First-principles data

r2SCAN+rVV10 run on CuZnCoFeS₄ [P2, #3] finished: density = 4.24 g/cm³, energy above competing phases = 26 meV/atom, cohesive energy = 4.11 eV/atom
DFT-r2SCAN run on Sr₂ZrSe₄ [P6₃/mmc, #194] finished: calculated least direct gap = 0.47 eV
r2SCAN+U run on CrV2O5 [Cc] finished: bulk modulus = 214 GPa
r2SCAN+rVV10 run on LaHfSbO₆ [P2₁/c, #14] finished: volume = 13.3 Å³ per atom
DFT-r2SCAN run on Ta5Ge [P-3c1] finished: formation energy = -0.18 eV per atom
DFT-r2SCAN run on Y4N2Se2S [C2/m], (31-2) surface finished: ionization energy = 4.66 eV
DFT-HSE06 run on Zn₇Be₅Si₆O₂₄ [P1, #1] finished: calculated band gap = 5.74 eV
DFT-r2SCAN run on Y₇Ge [Fm3̄m, #225] finished: largest atomic moment = 0.10 μB, magnetisation = 0.04 T, size of the spin polarisation at Fermi level = 55 %
r2SCAN+rVV10 run on α-PbO2-type SnO₂ [Pbcn, #60] finished: volume = 11.8 Å³ per atom; vs experimental value: SnO2 (P42/mnm): volume = 11.91 Å³/atom (diffraction)
r2SCAN+rVV10 run on NbCoAs₂ [P6₃/mmc, #194] finished: magnetic moment = 0.00 μB per atom
r2SCAN+rVV10 run on LiMnSb [P4/nmm, #129] finished: density = 4.58 g/cm³, cohesive energy = 3.10 eV/atom
DFT-r2SCAN run on TiV₃C₄ [R3̄m, #166] finished: shear modulus = 222 GPa, Young's modulus = 536 GPa
DFT-r2SCAN run on Co₃NiAlSi₃ [P2₁, #4], (101̄) surface plane, no spin finished: surface energy = 2.25 J/m²
DFT-r2SCAN run on AgPtAuO2 [C2/m] finished: magnetic moment = 0.01 μB per atom
PET-MAD, harmonic, on a structure that the potential relaxed and DFT didn't run on MoAu5P4 [P-1] finished: lowest optical phonon at Γ (negative if imaginary) by a learned potential = 12 cm⁻¹, highest phonon at Γ without the LO shift by a learned potential = 522 cm⁻¹, lowest phonon among the waves that double the cell (negative if imaginary) by a learned potential = 5 cm⁻¹, most imaginary phonon (negative, or 0 if there is none) by a learned potential = 0 cm⁻¹, top of the phonon spectrum by a learned potential = 522 cm⁻¹, mean phonon frequency by a learned potential = 192 cm⁻¹
r2SCAN+DMFT on the frontier bands at 600 K with U = 4.2 eV and J = 0.47 eV, paramagnetic run on Sr₇Ta₄V₂O₂₁ [R32, #155], u: 4.2, j: 0.47, bands: r2scan, kelvin: 600 finished: paramagnet's lasting local moment along one axis by DMFT on the frontier bands = 1 μB
optB86b-vdW run on TiGeSb₂S₆ [P6₃22, #182] finished: calculated band gap = 0.28 eV
DFT-r2SCAN run on Na9Li4Fe3Zr3Ti5O27 [P1] (remark: the magnetic order is undecided) finished: largest atomic moment = 3.73 μB, magnetisation = 0.10 T, lead of parallel spins over the best other order = -131 meV per magnetic atom
DFT-r2SCAN run on FeCo₂B [Pnma, #62], (001) surface plane finished: work function = 4.57 eV
r2SCAN+U run on ZnFeO₂ [Pna2₁, #33] finished: volume = 12.2 Å³ per atom
DFT-r2SCAN run on L10 NiPd finished: volume = 12.9 Å³ per atom
r2SCAN+rVV10 run on Ag2TaXeF11 [C2/c] finished: density = 5.29 g/cm³, energy above competing phases = 16 meV/atom, cohesive energy = 3.69 eV/atom
r2SCAN+rVV10 run on Sc₃ZrRu₂CuCd [C2/m, #12] finished: bulk modulus = 124 GPa
r2SCAN+rVV10 run on Y₄O₅ [I2₁2₁2₁, #24] finished: density = 4.85 g/cm³, energy above competing phases = 56 meV/atom, cohesive energy = 7.09 eV/atom
r2SCAN+rVV10 run on BaCl₂ [P4₂/mnm, #136] finished: formation energy = -2.87 eV per atom; vs experimental value: BaCl2 (Pnma): formation enthalpy = -860 kJ/mol (standard enthalpy, from Born-Haber cycle data)
DFT-HSE06 run on LiBC [P-6m2] finished: calculated band gap = 0.00 eV
DFT-r2SCAN run on Y₃HfN₄ [Cmmm, #65] finished: shear modulus = 147 GPa, Young's modulus = 353 GPa
DFT-r2SCAN run on SrLa3SbSe4 [P4/mmm] finished: formation energy = -1.86 eV per atom
DFT-r2SCAN run on MnIr₂Ga₂ [P3̄m1, #164] finished: formation energy = -0.41 eV per atom
r2SCAN+rVV10 run on ScCoNi₃As₄ [P2₁/m, #11] finished: formation energy = -0.50 eV per atom
DFT-r2SCAN run on CaCuVOF₆ [Ima2, #46] finished: largest atomic moment = 0.71 μB, magnetisation = 0.00 T, size of the spin polarisation at Fermi level = 100 %, lead of parallel spins over the best other order = -29 meV per magnetic atom
r2SCAN+U run on BeV₄O₉ [P4/n, #85] finished: formation energy = -2.46 eV per atom